DFT results

We ran vdW-DF on a neutral vacancy on the oxygen sublattice (next to 4 Mg and 2 Zn) in magnesium zinc oxide Mg4ZnO5 in C2/m (30-atom cell) and found that its computed maximum gap around the Fermi energy is 3.091 eV and its computed HOMO-LUMO gap is 3.091 eV.
We ran r2SCAN0 on PtSnS2Se2 in P3m1 and found that its computed maximum gap around the Fermi energy is 1.800 eV and its computed HOMO-LUMO gap is 1.800 eV.
Experimentally, undoped SnO (P4/nmm) has a band gap of 0.7 eV. We ran rVV10 on a neutral vacancy on the tin sublattice in tin oxide SnO in Pmn2_1 (under +2.4% of biaxial strain in the (010) plane, 32-atom cell) and found that its computed maximum gap around the Fermi energy is 1.633 eV and its computed HOMO-LUMO gap is 0.000 eV.
We ran GGA-PBEsol on N substituting for O (site 2 of 4) in HfZrO4 in P21 (12.5% N) and found that its computed maximum gap around the Fermi energy is 2.176 eV and its computed HOMO-LUMO gap is 0.189 eV.
When an antimony substitutional on silicon in HfSiC2 in P6_3mc (under +0.8% of biaxial strain in the (0001) plane (on the ordered crystal's own axes), 1 in 8) is calculated with GGA-PBEsol, the computed maximum gap around the Fermi energy is 0.790 eV and the computed HOMO-LUMO gap is 0.000 eV.
Experiment gives Sb4S3Se3 (alloy, Pnma) a band gap of 1.33 eV (nanostructure, optical absorption). When a tellurium substitutional on selenium (5-fold site) in Sb4S3Se3 in Pmc2_1 (1 in 12) is calculated with HSE, the computed maximum gap around the Fermi energy is 1.248 eV and the computed HOMO-LUMO gap is 1.248 eV.
When a germanium substitutional on gallium in Ga2S2Te in I4_1md (1 in 12) is calculated with r²SCAN, the computed maximum gap around the Fermi energy is 0.842 eV and the computed HOMO-LUMO gap is 0.384 eV.
In the lab, undoped AlP (F-43m) shows a band gap of 2.52 eV (0 K, indirect). When a lead substitutional on aluminum in zinc blende AlP in F-43m (1 in 16) is calculated with PBE0, the computed maximum gap around the Fermi energy is 1.833 eV and the computed HOMO-LUMO gap is 0.000 eV.
We ran LDA on Ca3GeS in Pnma and found that its computed maximum gap around the Fermi energy is 0.635 eV and its computed HOMO-LUMO gap is 0.635 eV.
When a neutral vacancy on the sulfur sublattice in Ge2STe in R3m (28-atom cell) is calculated with HSE, the computed maximum gap around the Fermi energy is 0.599 eV and the computed HOMO-LUMO gap is 0.174 eV.
We ran HSE on TiSi3O8 in Cmmm and found that its computed maximum gap around the Fermi energy is 3.620 eV and its computed HOMO-LUMO gap is 3.620 eV.
When a neutral fluorine interstitial in Mo2SSe3 in P3m1 (24-atom cell) is calculated with LDA (remark: doubtful: the cells may differ in a second way, such as a distortion that only some of them made, so their differences needn't come from the stated change), the computed maximum gap around the Fermi energy is 0.359 eV.
When a two-dimensional structure of tungsten oxide WO2 is calculated with MS2, the computed maximum gap around the Fermi energy is 1.580 eV and the computed HOMO-LUMO gap is 1.580 eV.
When MoW3Se7Te in Cm is calculated with rev-vdW-DF2, the computed maximum gap around the Fermi energy is 0.864 eV and the computed HOMO-LUMO gap is 0.864 eV.
In the lab, HfTiO4 (orthorhombic, Pbcn) shows an optical gap of 3.42 eV (film, annealed, indirect allowed transition, XPS Hf:Ti 0.38:0.62, optical absorption). We ran PBE0 on a nitrogen substitutional on oxygen (next to 1 Hf and 2 Ti) in hafnium titanium oxide HfTiO4 in Cm (12.5% N) (remark: doubtful) and found that its computed maximum gap around the Fermi energy is 2.995 eV.
When an oxygen substitutional on nitrogen (next to 1 P) in TiPN3 in Amm2 (1 in 18) is calculated with RPBE, the computed maximum gap around the Fermi energy is 0.637 eV and the computed HOMO-LUMO gap is 0.000 eV.